Simulation summary

Calculations on CdZnV<sub>2</sub>O<sub>7</sub> (space group C2) with PBE0 yield a calculated energy band gap of 4.7 eV.
Calculations on ordered Zr<sub>0.5</sub>Ti<sub>0.5</sub>Te<sub>2</sub> (space group P2/m) with LDA (VWN) yield a calculated energy band gap of 0.0 eV.
Calculations on SrCaPbTiO<sub>6</sub> (space group I-4) with r2SCAN yield a calculated energy band gap of 2.2 eV.
With PBE, we obtain for CaYScTe<sub>2</sub>Se<sub>2</sub> (space group P2/m) a calculated energy band gap of 0.5 eV.
With PBE, we obtain for a (1 0 0) slab of zinc metastannate (space group C2/m) (film thickness 19.0 Å) a calculated energy band gap of 0.5 eV. As measured, ZnSnO3 (phase not stated) has a band gap of 3.5 eV (1e+20 carriers per cm³).
With LDA, we obtain for a sheet of PbSe (space group Cmcm) (1 layer) a calculated energy band gap of 1.2 eV. Experimentally, bulk PbSe (phase not stated) has a band gap of 0.27 eV (300 K, direct, at L point).
With PBEsol, we obtain for Ba<sub>2</sub>Sn<sub>2</sub>Hf<sub>3</sub>ZrO<sub>12</sub> (space group Cm) a calculated energy band gap of 3.1 eV.
Calculations on ordered CdSe<sub>0.75</sub>Te<sub>0.25</sub> (space group Pmm2) with HSE06@PBE yield a calculated energy band gap of 1.0 eV.
With r2SCAN, we obtain for the (11-20) surface of Nb2CN (space group P3m1) (4.9 Å film) a calculated energy band gap of 0.0 eV.
With PBE, we obtain for a (0 0 1) slab of B20 manganese monogermanide (film thickness 7.1 Å) a calculated energy band gap of 0.0 eV. As measured, bulk MnGe (P213) has a band gap of 0 eV (a metal, no gap).
With r2SCAN, we obtain for the (110) surface of CuAl (space group P4/mmm) (10.3 Å film) a calculated energy band gap of 0.0 eV. Experimentally, bulk CuAl (body-centered orthorhombic) has a band gap of 0 eV (metallic, no gap).
Calculations on IGZO (space group R3m) with PBEsol yield a calculated energy band gap of 1.2 eV. In the lab, InGaZnO4 (R-3m) shows a band gap of 3.27 eV (powder, optical gap).
With HSEsol, we obtain for hexagonal sodium bismuthide (space group P6<sub>3</sub>/mmc) a calculated energy band gap of 0.2 eV. As measured, Na3Bi (P63/mmc) has a band gap of 0.36 eV (film, 1 layer, 5 K, scanning tunnelling spectroscopy).
With HSE06@PBE, we obtain for a two-dimensional (2D) nanosheet of ordered SnSe<sub>1.25</sub>S<sub>0.75</sub> (space group Cm) (2 ML) a calculated energy band gap of 1.5 eV.
With r2SCAN, we obtain for NaLiTaNbO6 (space group R3) a calculated energy band gap of 3.7 eV.
With r2SCAN, we obtain for GeSiO4 (space group C2221) a calculated energy band gap of 4.8 eV.